Calculations on C15 Laves phase BaPd2 (Fd-3m) with r2SCAN+rVV10 yield an average volume per atom of 21.1 Å³/atom. With rev-vdW-DF2, we obtain for MoReTe4 (P-6m2) an average volume per atom of 25.5 Å³/atom. With PBE, we obtain for TiC (P63/mmc) an average volume per atom of 12.1 Å³/atom. As measured, TiC (Fm-3m) has a volume of 10.13 Å³/atom (diffraction). With PBE, we obtain for LuNi2P2C (I4/mmm) an average volume per atom of 13.3 Å³/atom. Calculations on Sn3Bi2 (P-3m1) with PBEsol yield an average volume per atom of 33.9 Å³/atom. Calculations on ZrSiO4 (Pmma) with PBE yield an average volume per atom of 23.4 Å³/atom. Experimentally, ZrSiO4 (I41/amd) has a volume of 10.90 Å³/atom (diffraction). With RPBE, we obtain for LiSrGaP2 (I-4m2) an average volume per atom of 20.9 Å³/atom. Calculations on WMoS3Se (P3m1) with GFN1-xTB (tight binding) (remark: doubtful: it relaxed to a cell whose proportions differ from the given one's by over 8%) yield an average volume per atom of 17.7 Å³/atom. Calculations on Ca2Cd2AlAs (P-6) with PET-OMat-S (machine-learned potential) yield an average volume per atom of 24.3 Å³/atom. Calculations on ScNiP (F-43m) with MACE-MPA-0 (machine-learned potential) yield an average volume per atom of 15.0 Å³/atom. With PBE, we obtain for La2InAl2Sb (Imm2) (-2% (001) biaxial strain) an average volume per atom of 26.6 Å³/atom. Calculations on ordered Ge0.5Sn0.5O2 (Cmmm) with PET-OMAD-S (machine-learned potential) yield an average volume per atom of 10.8 Å³/atom. Calculations on MgCd2S3 (Imm2) with SCAN yield an average volume per atom of 24.2 Å³/atom. Calculations on BaCdMn2O6 (P-6m2) with PET-OMat-S (machine-learned potential) yield an average volume per atom of 13.4 Å³/atom. Calculations on HfTi2N3 (C2/m) (-3% (001) biaxial strain) with PBE yield an average volume per atom of 9.9 Å³/atom. Calculations on hcp Ru with CHGNet 0.3.0 (machine-learned potential) yield an average volume per atom of 14.0 Å³/atom. In the lab, it shows a volume of 13.55 Å³/atom (diffraction). Calculations on K2Te (Fm-3m) (under 2 GPa) with PET-OMAD-S (machine-learned potential) yield an average volume per atom of 39.4 Å³/atom. Measurements on K2Te (Fm-3m) at ambient pressure find a volume of 45.15 Å³/atom (diffraction). Calculations on CoPt3Ge4 (Pm) (-1.6% biaxial strain in the (010) plane) with MACE-MPA-0 (machine-learned potential) yield an average volume per atom of 15.7 Å³/atom. Calculations on LaYTi2O6 (I-42m) with PBEsol yield an average volume per atom of 11.6 Å³/atom. Calculations on Ge2SiN4 (P2_1/m) (-0.8% (010) biaxial strain) with SevenNet-l3i5+D3(BJ) (machine-learned potential) yield an average volume per atom of 11.6 Å³/atom. Calculations on MnFe2Pd2Ni7 (P4mm) (+1% (001) biaxial strain) with PET-OMat-S (machine-learned potential) yield an average volume per atom of 12.1 Å³/atom. Calculations on Y2HfGeO7 (Cm) (under 7.5 GPa) with r2SCAN+rVV10 yield an average volume per atom of 11.6 Å³/atom. Calculations on CO2 (Fd-3m) with LDA yield an average volume per atom of 10.3 Å³/atom. When CO2 (Pa-3) is measured, the volume is 14.82 Å³/atom (150 K, diffraction). With LAK, we obtain for FeSi2 (P4/mmm) (uniaxially strained by +0.75% along [100]) an average volume per atom of 12.4 Å³/atom. In experiments on unstrained FeSi2 (P4/mmm), the volume is 12.47 Å³/atom (diffraction). With PBE, we obtain for wurtzite AlAs (P6_3mc) an average volume per atom of 23.5 Å³/atom. In experiments on AlAs (F-43m), the volume is 22.67 Å³/atom (diffraction). Calculations on zinc-blende AlP (F-43m) (-1.2% biaxial strain in the (110) plane) with GFN1-xTB (tight binding) yield an average volume per atom of 21.2 Å³/atom. Calculations on rock-salt ZrC (Fm-3m) with r2SCAN yield an average volume per atom of 13.1 Å³/atom. In the lab, it shows a volume of 12.98 Å³/atom (298 K, diffraction). With PBEsol, we obtain for Y2SiGeO7 (Cm) (uniaxially strained by -1% along [010]) an average volume per atom of 13.4 Å³/atom. With LDA, we obtain for hcp Ag (-1% (0001) biaxial strain) an average volume per atom of 15.9 Å³/atom. In the lab, unstrained Ag (P63/mmc) shows a volume of 17.81 Å³/atom (diffraction). Calculations on ordered ScAl0.5Ga0.5O3 (Cm) (-2.4% (010) biaxial strain) with PET-OMat-S (machine-learned potential) yield an average volume per atom of 10.9 Å³/atom. Calculations on ordered GeBi2Se1.5Te2.5 (R3m) with LDA yield an average volume per atom of 29.4 Å³/atom. Calculations on HfGe4SiN8 (C2/m) (-0.75% uniaxial strain along [001]) with PET-OMat-S (machine-learned potential) yield an average volume per atom of 10.5 Å³/atom.